Computed values

We ran PBEsol on the (001) surface of V10Mo [C2/m] (16.8 Å film) and found that its specific surface energy is 3.16 J/m2.
When Ba3Mo2O9 [R-3c] is calculated with PET-OMAD-S (machine-learned potential), the volume per atom is 14.4 Å³/atom.
We ran r2SCAN on In2PAs [Cm] and found that its ΔH_f is -0.38 eV/atom.
When a Cd_Zn center (site 2 of 4) in Zn8S7Se [P-4m2] (12.5% Cd substitution) is calculated with HSE06 (remark: doubtful), the volumetric strain based on volume per atom is 3.157 %.
We ran SCAN+rVV10 on a V_Pt^{0} center (4-fold site) in Sr2Pt4Si3 [C2] (36-site supercell, all Δμ = 0 relative to the elemental phases) (remark: doubtful: it includes the strain energy of another functional's geometry) and found that its defect formation enthalpy ΔH_f is 1.85 eV.
We ran LDA on SiSTe [P21/c] and found that its volume per atom is 26.8 Å³/atom.
When the CsAu2P (010) surface [Cmcm] (7.2 Å thick film) is calculated with HSE06, the mean NN distance is 2.672 angstrom, the slab thickness between the outermost nuclei is 4.037 angstrom and the closest atom–atom distance is 2.355 angstrom.
When KCuSe [P63/mmc] is calculated with HSE06, the volume per atom is 24.7 Å³/atom. Experiment gives it a volume of 24.06 Å³/atom (diffraction).
When a neutral O vacancy (6-fold site) in Ba3Er2O5Cl2 [I4/mmm] (24-atom cell) is calculated with HSE06, the computed largest eigenvalue gap in the neighborhood of the Fermi level is 1.960 eV, the computed gap between the highest occupied and lowest unoccupied levels is 0.949 eV, the net magnetic moment of the simulation cell (spin only) is 12 μ_B and the largest local magnetic moment (spin contribution) is 2.964 μ_B.
We ran PBEsol on YTaN2O [Pmc21] and found that its computed band gap is 1.47 eV. Experimentally, YTaN2O (alloy, Pnma) has a band gap of 2.1 eV (diffuse reflectance).
We ran rVV10 on VMo2NbSe8 [P-6m2] (remark: doubtful) and found that its density of states within about 0.4 eV of the Fermi energy is 0.360 states/eV per atom and its spin polarization near the Fermi level is -12.07 %.
When a V_Ir^{0} center in BaCaIr2N2 [P-4m2] (24-atom host supercell) is calculated with HSE06, the density of states within about 0.4 eV of the Fermi energy is 0.187 states/eV per atom.
We ran r2SCAN on a Hf_W center in zinc tungstate [P2/c] (1 of 4 replaced) and found that its a-axis length is 4.676 angstrom, its unit-cell edge length b is 5.704 angstrom, its unit-cell edge length c is 4.975 angstrom, its average distance from the impurity site to the 6 nearest atoms is 2.090 angstrom and its volumetric strain based on volume per atom is 0.932 %.
We ran r2SCAN on vanadium on the Ge site in alpha-PbO2-type germania (1 of 8 replaced) and found that its net magnetic moment of the simulation cell (spin only) is 1 μ_B and its largest local magnetic moment (spin contribution) is 0.853 μ_B.
We ran vdW-DF3-opt2 on a Ge_Bi center in Ga2AsBi [I-42d] (25% Ge substitution) and found that its computed gap between the highest occupied and lowest unoccupied levels is 0.000 eV.
When GeSiC3 [Cm] is calculated with SCAN+rVV10, the density of states within about 0.4 eV of the Fermi energy is 0.129 states/eV per atom.